PBEsol predicts that W3Ge2Si4 (I4/mmm, no. 139) (+1.5% biaxial strain in the (001) plane) has a lattice constant a of 3.288 Å, a lattice constant c of 23.69 Å, a density of 10.49 g/cm³, a mean distance to the nearest neighbour of 2.600 Å, a shortest distance from Ge to its first shell of neighbours of 2.660 Å and a longest distance from Ge to its first shell of neighbours of 2.704 Å.

PBE predicts that ordered Ba0.5Sr0.5Hf0.5Ti0.5O3 (Pmmm, no. 47) (+1% biaxial strain in the (001) plane) has a lattice constant a of 4.150 Å, a lattice constant b of 5.822 Å, a lattice constant c of 5.731 Å, a density of 6.563 g/cm³, a mean distance to the nearest neighbour of 2.188 Å and a shortest distance from Hf to its first shell of neighbours of 2.075 Å.

PBEsol gives TiIr3O8 (C2/m, no. 12) (at 5 GPa) a lattice constant a of 8.954 Å, a lattice constant b of 6.167 Å, a lattice constant c of 4.492 Å, a density of 10.07 g/cm³, a mean distance to the nearest neighbour of 1.942 Å and a shortest distance from Ir to its first shell of neighbours of 1.938 Å.

PBE+U predicts that EuIr4Al8 (I4/mmm, no. 139) has a lattice constant a of 8.743 Å and a lattice constant c of 5.529 Å.

PBE predicts that marcasite FeTe2 (Pnnm) (+2% uniaxial strain along [010]) has a lattice constant a of 5.239 Å, a lattice constant b of 6.382 Å, a lattice constant c of 3.887 Å, a density of 7.947 g/cm³, a mean distance to the nearest neighbour of 2.571 Å and a shortest distance from Te to its first shell of neighbours of 2.571 Å. Experimentally, FeTe2 (Pnnm) has a = 5.29, b = 6.27, c = 3.86 Å (on the paper's own axes). Experimentally, unstrained FeTe2 (frohbergite, Pnnm) has a density of 8.057 g/cm³ (calculated from X-ray cell).

PBE gives PbSiGe6 (Amm2, no. 38) (+0.8% uniaxial strain along [010]) a lattice constant a of 4.143 Å, a lattice constant b of 8.398 Å, a lattice constant c of 11.81 Å, a density of 5.422 g/cm³, a mean distance to the nearest neighbour of 2.526 Å and a shortest distance from Si to its first shell of neighbours of 2.522 Å.

PBE gives YTiCo11 (Imm2) a lattice constant a of 4.670 Å, a lattice constant b of 8.336 Å and a lattice constant c of 8.317 Å.

PBE+D3(BJ) gives PbSiCl6 (C2, no. 5) (-1.2% uniaxial strain along [100]) a lattice constant a of 6.604 Å, a lattice constant b of 12.07 Å, a lattice constant c of 6.085 Å, a density of 3.331 g/cm³, a mean distance to the nearest neighbour of 2.312 Å and a shortest distance from Cl to its first shell of neighbours of 2.211 Å.

PBE predicts that Fe7NiB4 (Amm2, no. 38) (at 10 GPa) has a lattice constant a of 4.158 Å, a lattice constant b of 7.039 Å, a lattice constant c of 7.078 Å, a density of 7.902 g/cm³, a mean distance to the nearest neighbour of 2.097 Å and a shortest distance from Fe to its first shell of neighbours of 2.119 Å.

PBEsol predicts that CaPbZr2O6 (Amm2, no. 38) (at 16 GPa) has a lattice constant a of 4.058 Å, a lattice constant b of 7.843 Å, a lattice constant c of 7.831 Å, a density of 7.005 g/cm³, a mean distance to the nearest neighbour of 2.110 Å and a shortest distance from Zr to its first shell of neighbours of 2.010 Å.

PBEsol predicts that Ta3Nb3AsP5 (Cm, no. 8) (-1.2% uniaxial strain along [001]) has a lattice constant a of 11.84 Å, a lattice constant b of 3.353 Å, a lattice constant c of 9.881 Å, a density of 9.266 g/cm³, a mean distance to the nearest neighbour of 2.512 Å and a shortest distance from Nb to its first shell of neighbours of 2.491 Å.

PBE predicts that TaNbRu5Pt (Pmm2, no. 25) (-3% biaxial strain in the (001) plane) has a lattice constant a of 3.788 Å, a lattice constant b of 3.796 Å, a lattice constant c of 8.069 Å, a density of 13.95 g/cm³, a mean distance to the nearest neighbour of 2.681 Å and a shortest distance from Ru to its first shell of neighbours of 2.681 Å.

r2SCAN gives fcc iridium a lattice constant a of 3.853 Å, a density of 22.31 g/cm³ and a mean distance to the nearest neighbour of 2.725 Å. When Ir (Fm-3m) is measured, a = 3.83 Å (fcc, 298 K) and the density is 22.42 g/cm³ (fcc, 293 K).

PBEsol predicts that TaNb2P3 (Cm, no. 8) has a lattice constant a of 11.77 Å, a lattice constant b of 3.313 Å, a lattice constant c of 9.951 Å, a density of 8.199 g/cm³, a mean distance to the nearest neighbour of 2.515 Å and a β of the conventional cell of 106.4 °.

PBEsol gives B2 YZn a lattice constant a of 3.520 Å, a density of 5.875 g/cm³ and a mean distance to the nearest neighbour of 3.048 Å. In experiments on it, a = 3.577 Å (CsCl type, 298 K).

PBEsol gives AuNiPdSn (P3m1) (-1.2% biaxial strain in the (11-20) plane) a lattice constant a of 3.973 Å, a lattice constant c of 5.072 Å, a density of 11.34 g/cm³, a mean distance to the nearest neighbour of 2.500 Å, a shortest distance from Ni to its first shell of neighbours of 2.492 Å and a longest distance from Ni to its first shell of neighbours of 2.567 Å.

PBEsol predicts that TaSb2VO10 (Amm2, no. 38) (+1.5% biaxial strain in the (010) plane) has a lattice constant a of 7.040 Å, a lattice constant b of 6.869 Å, a lattice constant c of 9.454 Å, a density of 4.616 g/cm³, a mean distance to the nearest neighbour of 1.849 Å and a shortest distance from Sb to its first shell of neighbours of 1.895 Å.

PBEsol gives WC-type niobium nitride a lattice constant a of 2.929 Å, a lattice constant c of 2.851 Å, a density of 8.380 g/cm³, a mean distance to the nearest neighbour of 2.212 Å, a shortest distance from Nb to its first shell of neighbours of 2.212 Å and a longest distance from Nb to its first shell of neighbours of 2.212 Å. When it is measured, a = 2.95, c = 2.772 Å (WC type, N-deficient, NbN0.80-NbN0.90). When NbN (NaCl type, Fm-3m) is measured, the density is 8.4 g/cm³.

PBE predicts that BiMn2VO7 (Cm, no. 8) (+1% biaxial strain in the (001) plane) has a lattice constant a of 7.426 Å, a lattice constant b of 7.194 Å, a lattice constant c of 5.376 Å, a density of 5.706 g/cm³, a mean distance to the nearest neighbour of 1.866 Å and a shortest distance from Mn to its first shell of neighbours of 1.903 Å.

PBEsol predicts that ordered MnS0.5Te0.5 (Cm, no. 8) has a lattice constant a of 6.857 Å, a lattice constant b of 4.022 Å, a lattice constant c of 6.420 Å, a density of 5.217 g/cm³, a mean distance to the nearest neighbour of 2.362 Å and a β of the conventional cell of 104.3 °.

PBE predicts that Si5C3Ge2 (R3m, no. 160) (+1% biaxial strain in the (0001) plane) has a lattice constant a of 3.320 Å, a lattice constant c of 44.33 Å, a density of 3.788 g/cm³, a mean distance to the nearest neighbour of 2.005 Å, a shortest distance from C to its first shell of neighbours of 1.897 Å and a longest distance from C to its first shell of neighbours of 1.998 Å.

PBE gives HfTiFe2H2 (Amm2) a lattice constant a of 4.194 Å, a lattice constant b of 2.987 Å, a lattice constant c of 9.952 Å, a density of 9.059 g/cm³, a mean distance to the nearest neighbour of 1.870 Å and a shortest distance from Hf to its first shell of neighbours of 2.119 Å.

LDA predicts that Pd2NiZn (Pmm2, no. 25) has a lattice constant a of 2.703 Å, a lattice constant b of 4.163 Å, a lattice constant c of 4.566 Å, a density of 10.89 g/cm³ and a mean distance to the nearest neighbour of 2.576 Å.

PBEsol gives HfTi2N3 (P-3m1, no. 164) (-0.5% uniaxial strain along [0001]) a lattice constant a of 3.063 Å, a lattice constant c of 7.386 Å, a density of 8.750 g/cm³, a mean distance to the nearest neighbour of 2.142 Å, a shortest distance from N to its first shell of neighbours of 2.116 Å and a longest distance from N to its first shell of neighbours of 2.197 Å.

PBE gives cubic double perovskite strontium chromium rhenium oxide (remark: doubtful) a lattice constant a of 7.870 Å, a density of 6.941 g/cm³, a mean distance to the nearest neighbour of 2.128 Å, a shortest distance from Sr to its first shell of neighbours of 2.783 Å and a longest distance from Sr to its first shell of neighbours of 2.783 Å. In the lab, it shows a = 7.815 Å (powder, X-ray diffraction).

PBE+D3(BJ) gives ordered Hg3P0.5As0.5 (P-6m2, no. 187) a lattice constant a of 5.984 Å, a lattice constant c of 5.738 Å, a density of 12.22 g/cm³, a mean distance to the nearest neighbour of 2.972 Å, a shortest distance from As to its first shell of neighbours of 2.992 Å and a longest distance from As to its first shell of neighbours of 3.343 Å.

PBE predicts that YScN2 (P4/mmm) has a lattice constant a of 3.349 Å, a lattice constant c of 4.722 Å, a density of 5.076 g/cm³, a mean distance to the nearest neighbour of 2.361 Å, a shortest distance from N to its first shell of neighbours of 2.361 Å and a longest distance from N to its first shell of neighbours of 2.368 Å.

PBEsol gives copper(II) sulfide (CuS) (P42/mmc, no. 131) a lattice constant a of 3.423 Å, a lattice constant c of 5.929 Å, a density of 4.570 g/cm³, a mean distance to the nearest neighbour of 2.264 Å, a shortest distance from S to its first shell of neighbours of 2.264 Å and a longest distance from S to its first shell of neighbours of 2.264 Å. Experimentally, CuS (P63/mmc) has a density of 4.6 g/cm³ (288 to 298 K).

PBE gives Sr3Fe4Al4 (I-43m, no. 217) a lattice constant a of 7.771 Å.

PBEsol gives ordered RuGe0.5Si0.5 (P21, no. 4) (-2% biaxial strain in the (001) plane) a lattice constant a of 4.657 Å, a lattice constant b of 4.665 Å, a lattice constant c of 4.886 Å, a density of 9.476 g/cm³, a mean distance to the nearest neighbour of 2.396 Å and a shortest distance from Ge to its first shell of neighbours of 2.415 Å.

PBEsol gives Pt3Ag (Cmmm, no. 65) (-1% uniaxial strain along [001]) a lattice constant a of 5.568 Å, a lattice constant b of 8.032 Å, a lattice constant c of 2.719 Å, a density of 18.93 g/cm³, a mean distance to the nearest neighbour of 2.719 Å and a shortest distance from Pt to its first shell of neighbours of 2.719 Å.

PBE predicts that ordered Ta0.4Nb0.6C (R-3m, no. 166) (-0.5% biaxial strain in the (0001) plane) has a lattice constant a of 3.152 Å, a lattice constant c of 38.95 Å, a density of 10.42 g/cm³, a mean distance to the nearest neighbour of 2.229 Å, a shortest distance from Nb to its first shell of neighbours of 2.232 Å and a longest distance from Nb to its first shell of neighbours of 2.249 Å.